Simulation summary

According to PBE, monoclinic Al2TaNbO8 in Cm (-1.2% (010) biaxial strain) has an a of 12.12 Å, a cell parameter along the b axis of 3.835 Å, a length of lattice vector c of 6.447 Å, a ρ of 5.305 g cm⁻³, an average distance from each atom to its closest neighbor of 1.867 Å and a shortest O–neighbor distance in the first coordination shell of 1.781 Å.
According to PBEsol, wurtzite indium nitride (+0.75% (0001) biaxial strain) has a volume of 15.6 Å^3/atom. Experimentally, unstrained InN (P63mc) has a volume of 15.39 Å³/atom (diffraction).
At the HSEsol level, La2FeZrS6 in Fm-3m (on the lattice of La2FeTiS6) shows a calculated band gap E_g of 1.23 eV.
According to PBE, monoclinic ZrO2 in P21/c has an arithmetic mean of the Voigt and Reuss shear moduli of 86.10 GPa, an E_VRH of 224.2 GPa, a Poisson's ratio (Hill) of 0.302, a longitudinal sound speed in the polycrystalline material of 7.309 km s⁻¹ and a shear sound speed (polycrystalline) of 3.895 km s⁻¹. Measurements on it find a shear modulus of 96.3 GPa (monoclinic, polycrystal, 298 K), a Young's modulus of 240 GPa (monoclinic, ceramic) and a Poisson's ratio of 0.3 (monoclinic, ceramic). Measurements on ZrO2 (phase not stated) find a longitudinal speed of sound of 7020 m/s (ceramic, sample density 5.70 g/cm3) and a transverse speed of sound of 3660 m/s (ceramic, sample density 5.70 g/cm3).